[PBEsol] Ta2Nb2C5 in Cm, No. 8, -2.4% (001) biaxial strain: atomic volume = 11.4 A^3/atom
[r2SCAN] FePtCu in Imm2, No. 44, parallel magnetic moments: near-Fermi-level density of states (DOS, window half-width ≈ 0.4 eV) = 0.485 states/eV per atom, spin polarisation of the electronic states near the Fermi level = -44.34 %, highest spin moment of any atom = 3.193 Bohr magnetons
[HSE06] V2GaB in P63/mmc: heat of formation = -0.47 eV atom⁻¹
[rigid-ion Morse (force field)] MgZn7O8 in Cm, No. 8, -1.6% (100) biaxial strain: atomic volume = 11.5 A^3/atom
[r2SCAN] Pt2NiCu2Al5 in Cm: near-Fermi-level density of states (DOS, window half-width ≈ 0.2 eV) = 0.260 states/eV per atom
[r2SCAN0] Cu2ZnSnSSe3 in P1, -1.5% uniaxial strain along [001]: theoretical smallest direct gap = 1.776 eV [measured: Cu2ZnSn(S0.25Se0.75)4 (alloy, kesterite, I-4): optical gap = 1.1 eV (film, solar cell absorber, S/(S+Se) ratio by EDS, external quantum efficiency)]
[HSE12s] CSe2 in P4_2/mnm, No. 136 (remark: doubtful): harmonic mean of the directional hole effective masses = 1.065 mₑ
[MS-PBEl] Ge2H12B2N2 in P21/c, at 4 GPa: harmonic mean of the directional hole effective masses = 1.373 mₑ
[GW (G₀W₀@r2SCAN)] GaBP2 in P3m1, No. 156: theoretical band gap E_g = 1.01 eV
[PBEsol] LaMoN3 in Ama2, No. 40: threshold energy for strong absorption (10 per micrometer) = 2.002 eV, R(589 nm) = 34.63 %, refractive index at 589 nm = 3.739, extinction coefficient at 589 nm = 0.649, refractive index at 193 nm = 2.043, extinction coefficient at 193 nm = 1.705
[r2SCAN+D3(BJ)] P2O3 in P2_1/m, No. 11: atomic volume = 14.7 A^3/atom [measured: volume = 16.60 Å³/atom (diffraction)]
[PBEsol+DMFT] MgRuCo2C in P4/mmm, -3% biaxial strain in the (001) plane: maximum PM-phase persistent d-shell moment = 0.439 Bohr magnetons, largest equal-time local magnetic moment of any d shell = 1.459 Bohr magnetons, m*/m_band = 1.770
[PET-MAD-S 1.6 (machine-learned potential)] Pd7Ni2Sn2Sb in P-3m1, at 4 GPa: atomic volume = 15.1 A^3/atom
[PBEsol] HfNi6Ge6 in P6/mmm, No. 191: atomic volume = 13.1 A^3/atom
[HSE12] Au4TeSeS6 in P1, No. 1: theoretical band gap E_g = 1.97 eV
[PBEsol] ScGa2InN4 in Pmm2, No. 25: atomic volume = 13.0 A^3/atom